intermetallic InBi (P4/nmm, No. 129) (+2.4% biaxial strain in the (001) plane) was studied in r2SCAN-L (remark: doubtful: the result may have an error that comes from the set-up or the analysis), where its electronic DOS in a window of about ±0.2 eV centered on the Fermi energy equals 0.474 states/eV per atom and its average Fermi velocity equals 8.237 10⁵ m/s.

tetragonal Nb$_4$N$_3$ was studied in DFT (r2SCAN), where its electronic DOS in a window of about ±0.2 eV centered on the Fermi energy equals 0.364 states/eV per atom.

Ca$_2$FeCo$_3$Si$_2$P$_2$ (C2, No. 5) (-1.2% biaxial strain in the (001) plane) was studied in hybrid DFT (HSE06), where its electronic DOS in a window of about ±0.2 eV centered on the Fermi energy equals 0.232 states/eV per atom, its strain energy equals 3.888 meV per atom and its average in-plane stress (tensile positive) equals -3.751 GPa.

Within AM05, Ti$_4$C$_2$AsP (P-6m2, No. 187) (on the lattice of Ti4C2SbP) is found to have an electronic DOS in a window of about ±0.2 eV centered on the Fermi energy of 0.625 states/eV per atom.

Within r2SCAN+rVV10, strontium palladium ruthenium germanide (SrPdRuGe$_2$) (I-4m2, No. 119) (on the lattice of SrNiRuGe2) is found to have an electronic DOS in a window of about ±0.2 eV centered on the Fermi energy of 0.291 states/eV per atom.

Within HSE03+SOC, Ge$_3$Si$_3$C$_2$ (Cm, No. 8) is found to have an electronic DOS in a window of about ±0.2 eV centered on the Fermi energy of 0.048 states/eV per atom.

Within HISS, intermetallic Ta$_5$Mo (Cmmm, No. 65) is found to have an electronic DOS in a window of about ±0.2 eV centered on the Fermi energy of 0.738 states/eV per atom.

Within rev-vdW-DF2, B2 YZn (Pm-3m, No. 221) is found to have an electronic DOS in a window of about ±0.2 eV centered on the Fermi energy of 1.147 states/eV per atom, an average Fermi velocity of 2.950 10⁵ m/s, a modulus of rigidity (Hill average) of 33.79 GPa, a Young's modulus (Voigt–Reuss–Hill average) of 86.02 GPa, a c$_{11}$ of 93.96 GPa and a c$_{12}$ of 47.67 GPa. In the lab, it shows a C11 of 99.7 GPa (single crystal, single-crystal measurement) and a C12 of 46.5 GPa (single crystal, single-crystal measurement).

intermetallic Mg$_2$HfZn$_6$ (P6/mmm, No. 191) was studied in DFT (PBEsol), where its electronic DOS in a window of about ±0.2 eV centered on the Fermi energy equals 0.420 states/eV per atom, its modulus of rigidity (Hill average) equals 40.96 GPa, its Young's modulus (Voigt–Reuss–Hill average) equals 105.5 GPa, its c$_{11}$ equals 159.5 GPa, its c$_{12}$ equals 58.21 GPa and its c$_{13}$ equals 47.96 GPa.

Within DFT (LDA), intermetallic MoCr$_7$ (I4/mmm, No. 139) (-2% biaxial strain in the (001) plane) is found to have an electronic DOS in a window of about ±0.2 eV centered on the Fermi energy of 0.759 states/eV per atom.

gold tin antimonide (Au$_2$SnSb) (R-3m, No. 166) (+1.5% biaxial strain in the (11-20) plane, other dimensions held) was studied in rMS-RPBEl, where its electronic DOS in a window of about ±0.2 eV centered on the Fermi energy equals 0.467 states/eV per atom and its average Fermi velocity equals 9.921 10⁵ m/s.

Within DFT (PBEsol), intermetallic MgZr$_3$ (P6$_3$/mmc, No. 194) (remark: doubtful: the average over energy may be far from the value at the Fermi level itself, and can even change the other way) is found to have an electronic DOS in a window of about ±0.2 eV centered on the Fermi energy of 1.219 states/eV per atom.

Within DFT (PBEsol), intermetallic Zr$_2$MoRh (Fm-3m, No. 225) is found to have an electronic DOS in a window of about ±0.2 eV centered on the Fermi energy of 0.780 states/eV per atom, an average Fermi velocity of 3.918 10⁵ m/s, a modulus of rigidity (Hill average) of 73.65 GPa, a Young's modulus (Voigt–Reuss–Hill average) of 193.9 GPa, a c$_{11}$ of 320.2 GPa and a c$_{12}$ of 103.7 GPa.

Within DFT (PBEsol), zirconium molybdenum niobium nitride (ZrMo$_2$NbN$_4$) (P4/mmm, No. 123) (on the lattice of ZrTi2NbN4) is found to have an electronic DOS in a window of about ±0.2 eV centered on the Fermi energy of 0.618 states/eV per atom.

silver gallium germanide (AgGa$_2$Ge) (P4/mmm, No. 123) (on the lattice of MgGa2Ge) was studied in PBEsol+D3(BJ), where its electronic DOS in a window of about ±0.2 eV centered on the Fermi energy equals 0.343 states/eV per atom.

Within SG4, intermetallic MgYPdRh (F-43m, No. 216) (on the lattice of MgYPdAg) is found to have an electronic DOS in a window of about ±0.2 eV centered on the Fermi energy of 0.499 states/eV per atom, an average Fermi velocity of 4.603 10⁵ m/s, a direction-averaged Drude plasma frequency of 4.383 eV and an orientationally averaged ρλ figure of merit of 13.20 10⁻¹⁶ Ω m².